## Cs₂ThI₆ (Fm-3m)
PET-OMat-S (machine-learned potential) results
volume per atom: 53 Å³/atom

## ordered Nb₀.₅Ta₀.₅HfSi₂ (Pmmm)
PET-OMAD-S (machine-learned potential) results
remark: without LO-TO splitting
highest Γ-point phonon frequency: 370 1/cm

## LaCoGe (P4/nmm), ↑↓↑↓ spin stacking of (001) planes
HSE results
electronic DOS in a window of about ±0.4 eV centered on the Fermi energy: 0.421 states/eV per atom
largest local spin magnetic moment μ_spin: 1.824 Bohr magnetons

## ZrCrIr₆ (P4/mmm)
r²SCAN results
electronic DOS in a window of about ±0.2 eV centered on the Fermi energy: 0.715 states/eV per atom
near-EF spin polarization: 21.63 %
largest local spin magnetic moment μ_spin: 2.307 Bohr magnetons

## Na2Sc2SbCl5 (I4/mmm), at 1 GPa
N12 results
electronic DOS in a window of about ±0.2 eV centered on the Fermi energy: 0.365 states/eV per atom

## AgSc₂CSn (P4/mmm)
BEEF-vdW results
bulk modulus: 91 GPa

## Mg₈Pt₄Pd₂ZnIn (P2/m)
HSE results
electronic DOS in a window of about ±0.4 eV centered on the Fermi energy: 0.272 states/eV per atom

## MgCrRh₂ (P4/mmm)
GGA-PBEsol results
longitudinal acoustic velocity (polycrystalline average): 5.410 km s⁻¹
S-wave velocity of the polycrystalline material: 2.755 km s⁻¹
θD^el: 382.4 K

## Cs₂FeF₅ (P4/mmm)
PET-OMat-S (machine-learned potential) results
volume per atom: 23 Å³/atom

## Bi₃O₄Cl (P4/mmm)
MACE-MPA-0 (machine-learned potential) results
E_form: -1.4 eV atom⁻¹

## C₂H₂Cl₄ (P2₁/c), pressure: 2 GPa
HSE06+D3(BJ) results
theoretical electronic band gap: 6.5 eV

## Zr2PdS6 (P-1)
SevenNet-0+D3(BJ) (machine-learned potential) results
remark: doubtful: it relaxed to a cell whose proportions differ from the given one's by over 8%
E_form: -1.2 eV atom⁻¹

## MnCN₂ (R-3m)
PBEsol+SOC results
magnetic moment per atom: 0.0 μB per atom

## ordered AlTa₀.₇₅Nb₀.₂₅O₄ (C2)
GGA-PBEsol results
volume per atom: 10 Å³/atom

## BaCa3Se4 (Cmmm)
mBJ results
remark: doubtful
average electron effective mass: 0.49 m₀

## SbCl₅ (P6₃/mmc)
rev-vdW-DF2 results
remark: doubtful
direction-averaged hole mass mh (harmonic mean): 3.835 m₀

## Ta₄V₃CrFe₄ (P2/m)
PET-OMat-S (machine-learned potential) results
minimum optical phonon frequency ω_min at the Γ point (imaginary modes negative): 84.97 1/cm

## phi-AgIn₂, +1.5% uniaxial strain parallel to [001]
HISS results
volume per atom: 23 Å³/atom
measured: unstrained AgIn2 (I4/mcm): volume = 22.17 Å³/atom (diffraction)

## Li₁₄Mn₂O₉ (P-3), +3% (0001) biaxial strain
HSE results
volume per atom: 10 Å³/atom

## Pb₃SnO (Pm-3m)
PBEsol+SOC results
electronic DOS in a window of about ±0.2 eV centered on the Fermi energy: 0.270 states/eV per atom

## CaPtSi₃ (Cmmm)
HSE results
theoretical electronic band gap: 0.0 eV
measured: CaPtSi3 (I4mm): band gap = 0 eV (a metal, no gap)

## CdHgZn4S6 (P3m1)
HLE16 results
average electron effective mass: 0.33 m₀

## ordered Sn₂CdS₀.₅Te₂.₅ (P3m1)
HSE results
remark: doubtful: it includes the strain energy of another functional's geometry
E_form: -0.3 eV atom⁻¹

## α-GeSe (Pnma), +3% biaxial strain in the (001) plane, other dimensions held
PBEsol0 results
theoretical electronic band gap: 2.3 eV
measured: unstrained GeSe (orthorhombic, Pnma): band gap = 1.16 eV